With PET-OMat-S (machine-learned potential), we obtain for TiNbO4 (Cmmm) (+1% uniaxial strain along [001]) an atomic volume of 12 A^3/atom.
With PET-OMAD-S+D3(BJ) (machine-learned potential), we obtain for trigonal GaAl2P3 (gallium aluminum phosphide) (P3m1) an atomic volume of 20 A^3/atom.
Calculations on monoclinic Y2O3 (C2/m) with PBEsol yield an atomic volume of 13 A^3/atom. Experimentally, Y2O3 (Ia-3) has a volume of 14.91 Å³/atom (diffraction).
With PET-OMAD-S (machine-learned potential), we obtain for Li2AgIn (F-43m) an atomic volume of 17 A^3/atom. In experiments on Li2AgIn (F-43m), the volume is 17.74 Å³/atom (diffraction).